At the HSE06@PBE level, the (100) surface plane of ordered Ge0.8Si0.2 (space group C2/m, monoclinic) (11.5 Å slab, dangling bonds saturated with H) shows a theoretical electronic band gap of 1.57 eV. As measured, bulk Ge0.8Si0.2 (diamond, random alloy, Fd-3m) has a band gap of 0.85 eV (300 K).
According to hybrid DFT (HSE06), the (100) surface plane of CeRu2P2 (space group I4/mmm, tetragonal) (thickness t = 8.0 Å) (remark: doubtful: it includes the strain energy of another functional's geometry) has a surface energy per unit area of 1.81 J/m².
According to HISS, BaFe2B2O7 (space group R32, rhombohedral) (remark: not the ground state) has a theoretical max. energy gap near EF of 4.848 eV, a theoretical ε(lowest unoccupied) − ε(highest occupied) of 4.848 eV and a maximum site-projected spin moment of 4.036 Bohr magnetons.
At the DFT (PBEsol) level, a neutral Fe vacancy in Y3Fe2Co6Ni (space group C2/m) (36-atom cell, from the pure elements) (remark: doubtful: it relaxed to a cell whose proportions differ from the given one's by over 8%) shows a defect formation enthalpy ΔHf of 1.13 eV.
At the DFT (r2SCAN) level, the (010) surface of In5P2Sb3 (space group Immm) (8.7 Å film) shows a surface energy per unit area of 0.39 J/m².
At the DFT-LDA level, Ga2GeO5 (space group Pnnm) (remark: doubtful: it includes the strain energy of another functional's geometry) shows an E_f of -2.05 eV/atom.
According to hybrid DFT (HSE06), a two-dimensional crystal of Sb4SSeTe4 (remark: doubtful) has an electron affinity of 4.04 eV.
At the r2SCAN+SOC level, RhRu6 (space group C2/m, monoclinic) shows a mean density of states in a window of roughly ±0.4 eV centred on EF of 1.034 states/eV per atom.